PtRu (space group R-3m) by DFT-PBEsol -> V/N 14.2 Å³ per atom
ordered Hg0.25Zn0.75S0.25Se0.75 (space group Cm), under biaxial strain of -1.2% in the (001) plane by Stillinger-Weber (force field) -> V/N 23.0 Å³ per atom
HfTiO4 (space group P212121) by HSEsol -> V/N 11.6 Å³ per atom
Cu5MgS5Se (space group P3m1), under biaxial strain of +1.5% in the (0001) plane by MACE-MPA-0 (machine-learned potential) -> V/N 19.7 Å³ per atom
Ta6V2Au (space group Immm) by hybrid DFT (HSE06) -> V/N 16.9 Å³ per atom
RbZnAuTe2 (space group Cmme), -1.2% biaxial strain in the (010) plane by hybrid DFT (HSE06) -> V/N 33.9 Å³ per atom
Al2VTi3N2 (space group P-3m1), P-3m1 ordering, 17% unlike pairs by DFT-PBEsol -> V/N 12.6 Å³ per atom
Sr2IrPtSi2 (space group P-4m2) by BLYP -> V/N 25.2 Å³ per atom
NbAl4C5 (space group I4/m) by SevenNet-l3i5 (machine-learned potential) -> V/N 10.2 Å³ per atom
Ga2S3 (space group R-3m), at 6 GPa by PET-OMAD-S+D3(BJ) (machine-learned potential) -> V/N 16.2 Å³ per atom; vs measured: Ga2S3 (Cc) at ambient pressure: volume = 21.34 Å³/atom (294 K, diffraction)
cubic spinel In2CdO4, P = 4 GPa by DFT-PBEsol -> V/N 13.5 Å³ per atom; vs measured: In2CdO4 (Fd-3m) at ambient pressure: volume = 13.75 Å³/atom (diffraction)
InHgPdPt (space group Pmmm), P = 16 GPa by SevenNet-l3i5 (machine-learned potential) -> V/N 16.4 Å³ per atom
BiIn5Ag2Ni2 (space group P3m1), under biaxial strain of -1.5% in the (0001) plane by DFT-PBEsol -> V/N 20.4 Å³ per atom
HfWN2 (space group P-6) by DFT (r2SCAN) -> V/N 11.5 Å³ per atom
TiMg6O8 (space group Fm-3m), +2% axial strain in the [001] direction by CAM-B3LYP -> V/N 10.0 Å³ per atom
Ge8SiC7 (space group P3m1) by r²SCAN+rVV10 -> V/N 13.6 Å³ per atom